Calculated properties

| Formula | Symmetry | Case | Functional | Result | lab value |
|---|---|---|---|---|---|
| SrCuBiS3 | Cmcm | - | DD-r²SCANH | computed maximum gap around the Fermi energy 2.634 eV; computed ε(lowest unoccupied) − ε(highest occupied) 2.634 eV | - |
| kagome-staircase Ni$_{3}$O$_{8}$V$_{2}$ | - | Bi$_{\mathrm{Ni}}$ center (site 1 of 2), 1/6 substitution | HSE06 | computed maximum gap around the Fermi energy 2.388 eV; computed ε(lowest unoccupied) − ε(highest occupied) 0.000 eV; total magnetic moment per cell 9 Bohr magnetons; largest atomic spin magnetic moment 1.709 Bohr magnetons | undoped Ni3O8V2 (Kagome staircase, commensurate antiferromagnetic state, Cmce): band gap = 2.35 eV (single crystal, 1.6 K, optical absorption) |